Zr$_3$P$_2$S$_3$ in P$\bar{6}$2m was studied in PET-OMat-S (machine-learned potential), where its elastic modulus C$_{11}$ equals 217.3 GPa, its elastic modulus C$_{12}$ equals 104.7 GPa, its elastic modulus C$_{13}$ equals 29.00 GPa, its elastic modulus C$_{33}$ equals 131.3 GPa and its elastic modulus C$_{44}$ equals -120.3 GPa.

Within DFT (LDA), YGaN$_2$ in P4/mmm (pressure: 3 GPa) is found to have a bulk modulus of 192 GPa.

Within optB88-vdW, CaAl$_2$Ge$_2$ in P$\bar{3}$m1 (lattice parameters set to CaAl$_2$Si$_2$ values) is found to have a D(E) averaged from about 0.2 eV below to about 0.2 eV above E$_F$ of 0.093 states/eV per atom.

Within DFT-PBEsol, Ce$_2$SnPbO$_6$ in R3 is found to have a cell volume per atom of 16.3 Å3/atom.

Na$_2$ZnHfO$_4$ in C2/m (sheared by +3.6% between the [010] and [100] axes) was studied in DFT-PBE, where its computed VBM–CBM gap equals 2.97 eV.

rutile SnO$_2$ in P4$_2$/mnm (sheared by +2.25% between the [100] and [001] axes) was studied in DFT-PBE, where its mean nearest-neighbor separation equals 2.080 Å, its shortest Sn–neighbor distance in the first coordination shell equals 2.080 Å and its first-shell Sn bond distance (max.) equals 2.100 Å.

ω-Ta in P6/mmm was studied in DFT (LDA), where its crystal density equals 17.05 g/cm³, its mean nearest-neighbor separation equals 2.678 Å, its cell parameter a equals 4.775 Å, its c equals 2.678 Å and its mean radius of the first coordination shell around the tantalum site equals 2.949 Å. Experiment gives Ta (Im-3m) a density of 16.67 g/cm³ (293 K, X-ray).

InGa$_2$P$_3$ in P3m1 was studied in DFT-r2SCAN, where its G$_{VRH}$ equals 47.85 GPa, its E$_{Hill}$ equals 119.9 GPa, its elastic modulus C$_{11}$ equals 149.1 GPa, its elastic modulus C$_{12}$ equals 46.31 GPa and its elastic modulus C$_{13}$ equals 41.23 GPa.

Within MACE-MPA-0 (machine-learned potential), Zn$_3$S$_2$Se in P3m1 (biaxially strained by +1.2% in the (0001) plane) is found to have a strain energy of 2.524 meV atom⁻¹ and a mean in-plane normal stress in the tension-positive convention of 1.548 GPa.

Within DFT-PBEsol, MoCo$_2$ in Fd$\bar{3}$m (+2.4% biaxial strain parallel to (001), zero out-of-plane strain) is found to have a mean nearest-neighbor separation of 2.470 Å, a shortest Co–neighbor distance in the first coordination shell of 2.342 Å and a first-shell Co bond distance (max.) of 2.369 Å.

Mg4SeTe3 in P3m1 (-1.5% biaxial strain in the (0001) plane, other dimensions held) was studied in DFT (LDA), where its mean nearest-neighbor separation equals 2.651 Å, its shortest Se–neighbor distance in the first coordination shell equals 2.526 Å and its first-shell Se bond distance (max.) equals 2.600 Å.

HgIn in R-3m (+1.2% biaxial strain in the (0001) plane) was studied in DFT-r2SCAN (remark: doubtful: the k-mesh, or the interpolation on it, may be too coarse), where its lowest ω$_{opt}$(Γ) (< 0 if imaginary) equals 64.21 cm^-1.

CdSn$_2$ZnO$_4$ in Imm2 was studied in DFT (LDA), where its harmonic mean of the directional hole effective masses equals 0.557 m_e.

Within DFT-PBE, BN in F-43m (-1.5% biaxial strain in the (111) plane) is found to have a lowest ω$_{opt}$(Γ) (< 0 if imaginary) of 1032 cm^-1, a mean clamped-ion dielectric constant of 4.590, a long-wavelength index of refraction (isotropic average) of 2.142 and a birefringence n$_∥$ − n$_⊥$ relative to the optic axis of 0.026. Experiment gives unstrained BN (cubic, F-43m) an electronic permittivity of 4.5 (300 K). Experiment gives unstrained BN (hexagonal layered (hBN), P63/mmc) a size of the birefringence of 0.9 (single crystal, at 250 nm, optically negative, imaging spectroscopic ellipsometry). Experiment gives unstrained BN (zincblende, F-43m) a refractive index of 2.117 (nominally at 540-590 nm).

Within revPBE, Cu$_2$ScAlO$_4$ in P$\bar{3}$m1 is found to have a formation energy per atom of -2.05 eV atom⁻¹.

Fe$_3$Co$_2$Mn in P$\bar{3}$m1 was studied in SevenNet-0 (machine-learned potential) (remark: without LO-TO splitting), where its ω$_{max}$(Γ) equals 253 cm^-1.